Computed values

r2SCAN+U predicts that MnScTiO5 (Pnma) has an E_form of -3.06 eV atom⁻¹. DFT (r2SCAN) gives Cr5Co3P4 (Pm) a mean atomic volume of 11.8 Å3/atom. r2SCAN+U predicts that orthorhombic ZnInMoO4 (Imma, #74) has a theoretical lowest direct bandgap of 1.74 eV. r2SCAN+U gives monoclinic TiVSiO5 (C2/c, #15) an energy of the lowest non-altermagnetic order relative to the lowest altermagnetic order of -10.5 meV per magnetic atom. hybrid DFT (HSE06) gives cubic V2SiS4 (Fd-3m, #227) a theoretical lowest direct bandgap of 1.71 eV. DFT (r2SCAN) predicts that BiGaO3 (Pcca) has an E_form of -1.67 eV atom⁻¹. r2SCAN+rVV10 predicts that Zn2TiTe4 (P-3m1) has a calculated density of 5.73 g/cm^3, a decomposition energy (negative if stable) of 152 meV per atom, an atomisation energy per atom of 3.12 eV atom⁻¹ and a DOS at the Fermi level of 0.54 per eV per atom. DFT (r2SCAN) gives Sr2PbSn (Amm2) (species: N2, one step: N2) a negative of the reaction energy for N2 uptake of 0.71 eV per molecule and a first-step N2 uptake by mass of 3.7 %. DFT (r2SCAN) gives triclinic AuScO (P-1, #2) a calculated density of 9.69 g/cm^3, a decomposition energy (negative if stable) of 94 meV per atom, an atomisation energy per atom of 5.79 eV atom⁻¹ and a DOS at the Fermi level of 0.19 per eV per atom. r2SCAN+U predicts that tetragonal NiIrSbO6 (P4_2nm, #102) has a maximum local magnetic moment of 1.67 Bohr magnetons, a μ0M of 0.00 T and an energy of the lowest non-ferromagnetic order relative to the ferromagnetic state of -55 meV per magnetic atom. r2SCAN+rVV10 gives monoclinic HfWO5 (Cc, #9) a theoretical E_gap of 1.56 eV. r2SCAN+rVV10 gives CdIn2SnAs4 (I-42m) a compression modulus of 59 GPa. r2SCAN+U predicts that monoclinic Co2Mn2VO6(PO4) (C2, #5) has a modulus of rigidity of 60 GPa and a Young's modulus of 156 GPa. DFT (r2SCAN) predicts that hexagonal CuIr2O5 (P6_3/mmc, #194) (remark: the magnetic order is undecided) has a maximum local magnetic moment of 0.52 Bohr magnetons, a μ0M of 0.31 T, a modulus of the electron spin polarization P(EF) of 41 % and an energy of the lowest non-ferromagnetic order relative to the ferromagnetic state of 0.0 meV per magnetic atom. r2SCAN+rVV10 gives monoclinic BaLuAgTe3 (P2_1/m, #11) a theoretical lowest direct bandgap of 0.90 eV. DFT (r2SCAN) predicts that ZnGa2S4 (R3m) has an E_form of -0.74 eV atom⁻¹. DFT (r2SCAN) predicts that hexagonal InMo2N3 (P6_3/mmc, #194) has an E_form of -0.46 eV atom⁻¹. DFT (r2SCAN) gives orthorhombic Co4Sn5 (Cmcm, #63) a calculated density of 8.09 g/cm^3, a decomposition energy (negative if stable) of 133 meV per atom, an atomisation energy per atom of 3.78 eV atom⁻¹ and a DOS at the Fermi level of 0.55 per eV per atom. DFT (r2SCAN) predicts that tetragonal Mn4CoSiB2 (I4/mcm, #140) has a modulus of rigidity of 126 GPa and a Young's modulus of 297 GPa. DFT (r2SCAN) predicts that monoclinic Pd5Si2F2 (P2_1, #4) has an E_form of -1.00 eV atom⁻¹. hybrid DFT (HSE06) predicts that monoclinic (CH3F)2(Cl2) (P2_1/c, #14) has a theoretical lowest direct bandgap of 4.58 eV. r2SCAN+rVV10 predicts that hexagonal Nd2Pd3Sb4 (P6_3/mcm, #193) (remark: 4f levels left out) has a theoretical E_gap of 0.00 eV. DFT (r2SCAN) predicts that Ba2In2SnN4 (R-3m) has an E_form of -0.26 eV atom⁻¹. As measured, CoBr2 (P-3m1) has a band gap of 3.0 eV (film, 1 layer, scanning tunnelling spectroscopy). r2SCAN+rVV10 gives CoBr2 (Pnnm) a theoretical E_gap of 1.15 eV.